- Mo3HfN4 [P-3m1]: TPSS mean density of states in a window of roughly ±0.2 eV centred on EF 0.368 states/eV per atom
- CoRuMoTi3 [P4mm], (001)-plane biaxial strain: -1%: PBE cell parameter a 3.047 angstrom, c 9.293 angstrom, density ρ 7.690 g/cm³, nearest-neighbor distance averaged over all atoms 2.637 angstrom, shortest Mo–neighbor distance in the first coordination shell 2.676 angstrom, distance from Mo to its farthest first-shell neighbor 2.699 angstrom
- Cs2AgBiCl6 double perovskite [Fm-3m], -3.6% biaxial strain in the (111) plane: r²SCAN electron effective mass m* 0.39 m_0
- CsNiCl3-type CdCsBr3: PBE+D3(BJ) average volume per atom 34.5 A^3/atom; vs experimental value: CdCsBr3 (P63mc): volume = 34.87 Å³/atom (293 K, diffraction)
- CrCsS2 [R-3m]: PBE ΔEf -0.84 eV/atom
- ordered Zr0.5Ti0.5Se2 [P2/c]: LDA average volume per atom 22.6 A^3/atom; vs experimental value: Zr0.5Ti0.5Se2 (P2/m): volume = 23.13 Å³/atom (diffraction)
- rocksalt HfN [Fm-3m]: SevenNet-l3i5 (machine-learned potential) average volume per atom 11.7 A^3/atom; vs experimental value: volume = 11.53 Å³/atom (diffraction)
- FeAlO3 [R32]: PBEsol (remark: doubtful) electron effective mass m* 3.83 m_0
- SiC [P-6m2]: LDA theoretical band-gap energy 1.48 eV; vs experimental value: SiC (4H, P63mc): band gap = 3.25 eV (300 K)
- SnTiSr2O6 [I4/m], uniaxially strained by +3% along [001], zero transverse strain: PET-OMAD-S (machine-learned potential) energy relative to the unstrained structure 9.800 meV per atom, σ_uniaxial (tensile > 0) 7.990 GPa
- WVO4 [Pc]: PBEsol density ρ 7.988 g/cm³, nearest-neighbor distance averaged over all atoms 1.918 angstrom, cell parameter a 5.447 angstrom, unit-cell parameter b 4.733 angstrom, c 5.518 angstrom, conventional unit cell angle β 119.1 °
- ordered Hf0.5Zr0.5S1.5Se0.5 [P3m1]: HSE06@PBE theoretical direct gap Eg,dir 2.290 eV